Zr(C2O4)(OH)2 (C2/c): calculated and measured properties

Volume. Calculations give 10.18 Å³/atom with DFT-r2SCAN. Experiment gives 10.13 Å³/atom (293 K, diffraction).